{"formula": "ScInAlGaN₄", "sg": "Cm", "xc": "GGA-PBEsol", "volume [Å³ per atom]": 10.5}
{"formula": "Sc₃InN₄", "sg": "I4/mmm", "case": "uniaxial strain ∥ [001]: -1%", "xc": "PET-OMAD-S (machine-learned potential)", "volume [Å³ per atom]": 11.4}
{"formula": "HfZr₂S₃Se₃", "sg": "P3m1", "xc": "MACE-MPA-0+D3(BJ) (machine-learned potential)", "volume [Å³ per atom]": 23.1}
{"formula": "GePbN2O", "sg": "Cm", "xc": "GGA-PBEsol", "volume [Å³ per atom]": 16.8}
{"formula": "Al₃BP₄", "sg": "Amm2", "xc": "r²SCAN", "volume [Å³ per atom]": 18.3}
{"formula": "SrTiO₃", "sg": "Imma", "xc": "mBEEF", "volume [Å³ per atom]": 12.0, "experiment": "SrTiO3 (Pm-3m): volume 11.91 Å³/atom (diffraction)"}
{"formula": "MgNbVO₂F₈", "sg": "Cm", "case": "uniaxial strain ∥ [100]: +3.6%", "xc": "LDA", "volume [Å³ per atom]": 14.1}
{"formula": "delafossite AgAlO2", "sg": "R-3m", "case": "+1.6% biaxial strain in the (10-10) plane", "xc": "r²SCAN", "volume [Å³ per atom]": 11.3, "experiment": "unstrained AgAlO2 (P63/mmc): volume 11.09 Å³/atom (diffraction)"}
{"formula": "NaAuC₂", "sg": "P4/mmm", "xc": "GGA-PBEsol", "volume [Å³ per atom]": 17.9}
{"formula": "Mg₂SeTe", "sg": "P3m1", "xc": "revPBE0", "volume [Å³ per atom]": 30.3}
{"formula": "VNbRh₆", "sg": "P4/mmm", "xc": "PET-MAD-S 1.6 (machine-learned potential)", "volume [Å³ per atom]": 14.0}
{"formula": "CdZn₂STeSe", "sg": "C2", "xc": "r²SCAN", "volume [Å³ per atom]": 25.4}